Computed values

r²SCAN+rVV10 gives AgI2 (R-3m, no. 166) a mean atomic volume of 40 Å^3/atom.

PBE gives Li5MnO3 (C2/m, no. 12) a mean atomic volume of 9 Å^3/atom.

r²SCAN+rVV10 predicts that α-Hg3S2Cl2 has a mean atomic volume of 26 Å^3/atom. Experimentally, Hg3S2Cl2 (I213) has a volume of 25.52 Å³/atom (diffraction).

r²SCAN+rVV10 predicts that CsTcCl5 (Pmmn, no. 59) has a mean atomic volume of 27 Å^3/atom.

PBE gives CaNpO4 (R-3m) a mean atomic volume of 13 Å^3/atom.

r²SCAN+U gives RbNaFeO3 (Cmcm, no. 63) a mean atomic volume of 14 Å^3/atom.

r²SCAN+rVV10 predicts that LiTl4Cl5 (P4/m, no. 83) has a mean atomic volume of 26 Å^3/atom.

PBE gives CeRh2In (Fm-3m, no. 225) a mean atomic volume of 19 Å^3/atom.